Calculated properties

Y-Co-Pd compound Y$_{3}$CoPd in P2$_{1}$/m, #11; r2SCAN; bulk modulus 58 GPa
Ca-Au-Bi compound Ca$_{5}$Au$_{2}$Bi in I4/mcm, #140; r2SCAN; bulk modulus 37 GPa
Ge$_{2}$TeS in P2$_{1}$/m, #11; r2SCAN; bulk modulus 22 GPa
Ti-Mn-Ni-Al compound Ti$_{3}$MnNi$_{2}$Al$_{3}$ in P$\bar{6}$2m, #189; r2SCAN; bulk modulus 144 GPa
Ca$_{3}$Ge$_{2}$As$_{4}$ in P2$_{1}$/c, #14; r2SCAN; bulk modulus 51 GPa
Zr$_{3}$GeAs$_{2}$ in Immm, #71; r2SCAN; bulk modulus 123 GPa
MoN$_{2}$ (molybdenum nitride) in P$\bar{6}$m2, #187; r2SCAN; bulk modulus 349 GPa [measured: MoN2 (3-layer polytype, R3m): bulk modulus 77 GPa (powder, 300 K, synchrotron XRD in diamond-anvil cell)]
Ba$_{2}$RhO$_{4}$ (barium rhodium oxide) in I4/mmm, #139; r2SCAN; bulk modulus 119 GPa
Rh$_{5}$Sb (rhodium antimonide) in Cmmm, #65; r2SCAN; bulk modulus 243 GPa
BaDy$_{2}$NiO$_{5}$ (barium dysprosium nickel oxide) in Immm, #71; r²SCAN+U; bulk modulus 148 GPa
Ba$_{8}$PtN$_{2}$ (barium platinum nitride) in C2/m, #12; r²SCAN+rVV10; bulk modulus 8 GPa
Mg-Rh-Ga compound Mg$_{3}$RhGa in Cmcm, #63; r2SCAN; bulk modulus 78 GPa
MnSn$_{2}$I$_{6}$ (manganese tin iodide) in P$\bar{3}$1m, #162; r²SCAN+U+rVV10; bulk modulus 16 GPa
Sr$_{3}$FeRuO$_{7}$ (strontium iron ruthenium oxide) in I4mm, #107; r²SCAN+U; bulk modulus 125 GPa
Mg-Rh-Sn compound Mg$_{7}$Rh$_{2}$Sn$_{2}$ in Immm, #71; r2SCAN; bulk modulus 65 GPa
La-Pt-Zn-Al compound La$_{2}$Pt$_{3}$ZnAl$_{4}$ in P$\bar{4}$m2, #115; r2SCAN; bulk modulus 114 GPa
Nb-W compound NbW$_{4}$ in C2/m, #12; r2SCAN; bulk modulus 289 GPa
TiV$_{3}$Ga$_{2}$C$_{2}$ (titanium vanadium gallium carbide) in P3m1, #156; r2SCAN; bulk modulus 181 GPa
C$_{26}$H$_{18}$N$_{4}$ in P$\bar{1}$, #2; r²SCAN+rVV10; bulk modulus 12 GPa
Y-Sc-Zn compound YSc$_{2}$Zn in Immm, #71; r2SCAN; bulk modulus 60 GPa
Ca-Au-Zn-Ga compound Ca$_{2}$Au$_{3}$ZnGa$_{4}$ in P$\bar{4}$m2, #115; r2SCAN; bulk modulus 81 GPa
Ti-Rh-Pd-Sn compound TiRhPdSn in I$\bar{4}$m2, #119; r2SCAN; bulk modulus 178 GPa
Mg$_{2}$Ir$_{5}$ZnSi$_{2}$ (magnesium iridium zinc silicide) in P4/mbm, #127; r2SCAN; bulk modulus 203 GPa
K$_{3}$VO$_{8}$C in Cm, #8; r2SCAN; bulk modulus 32 GPa
HfMnNiAl5 in I4mm; r2SCAN; bulk modulus 117 GPa
Ba-Mg-Ga compound Ba$_{2}$MgGa in Cmcm, #63; r2SCAN; bulk modulus 23 GPa
Sc2Mg2Cu2AgZn in P-4m2; r2SCAN; bulk modulus 82 GPa
Li$_{4}$Si$_{2}$H in Cmmm, #65; r2SCAN; bulk modulus 43 GPa
AlMoO$_{4}$ (aluminum molybdenum oxide) in Cmmm, #65; r²SCAN+U; bulk modulus 246 GPa
Ag-Au compound Ag$_{7}$Au$_{3}$ in C2/m, #12; r2SCAN; bulk modulus 118 GPa
Ni(PF6)2 in P-1; r²SCAN+U+rVV10; bulk modulus 32 GPa
Cu$_{2}$FeIrO$_{4}$ (copper iron iridium oxide) in P$\bar{3}$m1, #164; r²SCAN+U; bulk modulus 174 GPa